First-principles data

LDA (VWN) run on In2O3 (space group Pbcn) finished: computed lowest direct bandgap = 0.885 eV; vs experiment: In2O3 (Ia-3): band gap 2.6 eV
r²SCAN run on CoNi2B3 (space group Cmcm) finished: volume per atom = 7.8 Å^3/atom
PET-MAD-S 1.6 (machine-learned potential) run on rock-salt VN (space group Fm-3m) finished: polycrystalline longitudinal sound velocity = 8.283 km/s, speed of sound (shear waves, polycrystal) = 4.173 km/s, Debye temperature from elastic constants = 678.8 K; vs experiment: Debye temperature 420 K (B1, calorimetric, computed per mole of metal atoms, not per mole of all atoms, low-temperature specific heat)
GGA-PBEsol run on Al2 Ga1 N4 Y1 (space group #8) finished: static relative permittivity = 11.2
GGA-PBE run on Al1 Ga1 O3 (space group #148) (remark: doubtful: it includes the strain energy of another functional's geometry) finished: formation enthalpy = -2.36 eV/atom
GGA-PBEsol run on As4 In5 Sb1 (space group #119), +2.25% shear, axes [100] and [001] finished: average distance from each atom to its closest neighbor = 2.655 Å, minimum first-shell coordination distance d_min of Sb = 2.767 Å, maximum distance from Sb to its first-shell neighbors = 2.788 Å
GGA-PBEsol run on β-Si3N4, +1% (10-10) biaxial strain, out-of-plane dimension fixed (remark: doubtful) finished: strain energy = 3.253 meV/atom
HSEsol run on 1T-HfS2 (space group #164) finished: computed lowest direct bandgap = 2.613 eV
r²SCAN run on C1 N2 Ti1 W2 (space group #156), pressurized to 2 GPa finished: unit-cell parameter a = 3.090 Å, lattice parameter c = 17.54 Å, mass density = 10.43 g/cm^3, average distance from each atom to its closest neighbor = 1.950 Å, mean Ti-site bond distance (CN = 4) = 1.946 Å
HSE06@PBE run on ilmenite-type LiNbO3 (space group #148), biaxial ε_∥ = -1.5%, (0001) plane finished: computed E_g = 5.86 eV; vs experiment: unstrained LiNbO3 (R3c): band gap 3.97 eV (optical absorption edge)
PET-MAD-S 1.6 (machine-learned potential) run on Ba2 F3 N3 Zr2 (space group #99) finished: G_H = 48.12 GPa, Young's modulus E in the Hill approximation = 121.7 GPa, Hill-averaged Poisson ratio = 0.265, polycrystalline longitudinal sound velocity = 5.213 km/s, speed of sound (shear waves, polycrystal) = 2.948 km/s, Debye temperature from elastic constants = 382.0 K
LDA run on MgCu2Se2 (space group P-4m2) finished: formation enthalpy = -0.46 eV/atom
r²SCAN run on Au2 Bi1 O4 Sc1 (space group #164), at the lattice parameters of Au2BiGaO4 finished: hole effective mass m_h* harmonically averaged over directions = 0.429 m0
PET-OMat-S (machine-learned potential) run on Al1 La2 Mn1 O6 (space group #123), pressurized to 5 GPa finished: volume per atom = 11.3 Å^3/atom
PET-OMat-S (machine-learned potential) run on Au1 Ni5 Sn2 (space group #38), uniaxial [010] strain of -4.5% finished: volume per atom = 13.7 Å^3/atom
vdW-DF-cx run on Hf5MoC4 (space group P-3m1), at 6 GPa finished: density of states N(E) averaged over approximately E_F ± 0.2 eV = 0.367 states/eV per atom
PET-OMAD-S (machine-learned potential) run on Ge5Si3 (space group Cm), -1.5% biaxial strain in the (001) plane finished: volume per atom = 21.2 Å^3/atom
LDA (VWN) run on TaMo (space group Pm-3m), +1.8% shear strain between [001] and [110] finished: density of states N(E) averaged over approximately E_F ± 0.2 eV = 0.580 states/eV per atom, average v_F = 8.147 10⁵ m/s
GGA-PBEsol run on Al2 As4 Ga3 Sb1 (space group #160), biaxial ε_∥ = +2.4%, (0001) plane finished: (0001) out-of-plane strain = -1.144 %
SCAN run on Ba1 Li2 O7 Ta2 (space group #139) finished: m_e* = 0.44 m0
GGA-PBEsol run on Be1 Hg1 S2 (space group #123) finished: mass density = 6.606 g/cm^3, average distance from each atom to its closest neighbor = 2.570 Å, unit-cell parameter a = 3.658 Å, lattice parameter c = 5.140 Å, mean Be-site bond distance (CN = 6) = 2.581 Å
PBE+D3 run on yavapaiite-type BaSnP2O8 finished: computed E_g = 3.71 eV; vs experiment: optical gap 3.65 eV (UV absorption edge, UV-Vis absorption)
PBE+D3(BJ) run on Se4 Sn1 V1 (space group #164) finished: density of states N(E) averaged over approximately E_F ± 0.2 eV = 0.440 states/eV per atom, spin polarisation in the vicinity of the Fermi level = 69.60 %, largest single-site spin moment (m_max) = 1.328 μ_B
PET-MAD-S 1.6 (machine-learned potential) run on B1 In1 P2 (space group #160), biaxial ε_∥ = +2.4%, (0001) plane finished: volume per atom = 18.8 Å^3/atom